Sc2InAlN4 (R-3m) by rMS-RPBEl => m_e* 0.53 m0
Na2ThAs2 (P-3m1) by PET-OMat-S (machine-learned potential) => modulus of rigidity (Hill average) 26.79 GPa, Young's modulus E in the Hill approximation 66.25 GPa, elastic stiffness constant C11 93.12 GPa, elastic stiffness constant C12 27.16 GPa, elastic stiffness constant C13 25.61 GPa, elastic stiffness constant C33 50.42 GPa
NaLiZnTe2 (P3m1) by MVS => m_e* 0.20 m0
ordered Mg0.5Zn0.5PbBr4 (C2/m), uniaxial strain ∥ [010]: -4.5%, transverse dimensions constant by HSE06+D3(BJ) => wavenumber of the lowest-lying optical phonon at the Brillouin zone centre (negative if imaginary) 28.49 cm⁻¹
Sc2ZnGeO6 (R-3) by HSE06 hybrid DFT => theoretical minimum vertical band gap 5.803 eV
YPd2In (Fm-3m) by r2SCAN-L => mean atomic volume 19.5 Å^3/atom
AuBiS2 (R-3m) by WC => direction-averaged hole mass m_h (harmonic mean) 0.581 m0
Pt5Cd (Cmmm) by r2SCAN meta-GGA => average DOS within approximately ±0.2 eV of the Fermi level 0.881 states/eV per atom
Ga2GeTe4 (C2/m) by r2SCAN meta-GGA => average DOS within approximately ±0.2 eV of the Fermi level 0.254 states/eV per atom
KGaSe2 (I-42d) by HSE06 hybrid DFT => theoretical bandgap 2.79 eV
Hf3TaC2N2 (P4/mmm) by PET-OMat-S (machine-learned potential) (remark: without LO-TO splitting) => highest phonon wavenumber at q = 0 (without LO–TO splitting) 603 cm⁻¹
ordered Si0.5Ge0.5Cl2 (Pmn21) by DFT-LDA => mean atomic volume 25.6 Å^3/atom
Ba3In2O6 (I4/mmm), biaxial ε_∥ = -2%, (110) plane by HSE06 hybrid DFT => theoretical minimum vertical band gap 2.818 eV
ordered GeS0.4Se0.4Te0.2 (R3m) by DFT-LDA => formation energy from the elements -0.22 eV atom⁻¹
SiGe2 (Pnnm) by HSE12s => wavenumber of the lowest-lying optical phonon at the Brillouin zone centre (negative if imaginary) 64.42 cm⁻¹
LaCu (Cmcm) by GGA-PBEsol (remark: without LO-TO splitting) => highest phonon wavenumber at q = 0 (without LO–TO splitting) 169 cm⁻¹
LiZnPO4 (I-4), +1% [100] uniaxial strain by GGA-PBEsol => wavenumber of the lowest-lying optical phonon at the Brillouin zone centre (negative if imaginary) 166.1 cm⁻¹, average electronic part of the relative permittivity 2.747, static refractive index n(0) averaged over directions 1.657
Lu2Pt2Al (C2/m) by r2SCAN meta-GGA => mean atomic volume 19.7 Å^3/atom
Ti3NbMoAl (I4/mmm) by PET-MAD-S 1.6 (machine-learned potential) => wavenumber of the lowest-lying optical phonon at the Brillouin zone centre (negative if imaginary) 86.63 cm⁻¹
antifluorite Rb2Te (Fm-3m) by mBEEF => theoretical minimum vertical band gap 2.696 eV
NbPdGa (I4mm) by WC => average DOS within approximately ±0.2 eV of the Fermi level 0.397 states/eV per atom, average Fermi velocity 4.952 10⁵ m/s
InAuNiSn (P3m1) by r2SCAN meta-GGA => ρ(300 K) 8.9 μΩ cm
Li2HfI6 (P-31m) by HSE06+D3 => mean atomic volume 35.1 Å^3/atom
SnC6Si (P3m1) by PET-OMat-S (machine-learned potential) => bulk elastic modulus 202 GPa
HgIn4Sb4S (R3m) by TM => mean atomic volume 32.9 Å^3/atom
CO2 (C2) by r2SCAN meta-GGA => formation energy from the elements -0.92 eV atom⁻¹
Nb6IrPt (Pm-3) by vdW-DF2 (remark: doubtful: it includes the strain energy of another functional's geometry) => formation energy from the elements -0.32 eV atom⁻¹
SrPdAgGe2 (F222) by vdW-DF3-opt1 => theoretical bandgap 0.00 eV
CuBiW2O8 (P1), biaxial ε_∥ = -1%, (001) plane by DD-r2SCANH => theoretical minimum vertical band gap 2.514 eV; vs experiment: unstrained CuBiW2O8 (P1): smallest direct gap 1.95 eV (powder, optical absorption)
LaCd2 (Fd-3m) by r2SCAN meta-GGA => average DOS within approximately ±0.2 eV of the Fermi level 0.591 states/eV per atom, direction-averaged Drude plasma frequency 3.841 eV, direction-averaged ρλ 18.08 10⁻¹⁶ Ω m²
Lu10CuAu (I4/mmm), +1.2% [001] uniaxial strain by SOGGA => average DOS within approximately ±0.4 eV of the Fermi level 1.244 states/eV per atom, strain-induced change in total energy 0.517 meV/atom, σ (uniaxial, tension positive) 0.687 GPa
HfNiGe2 (P4/nmm) by GGA-PBEsol => theoretical bandgap 0.00 eV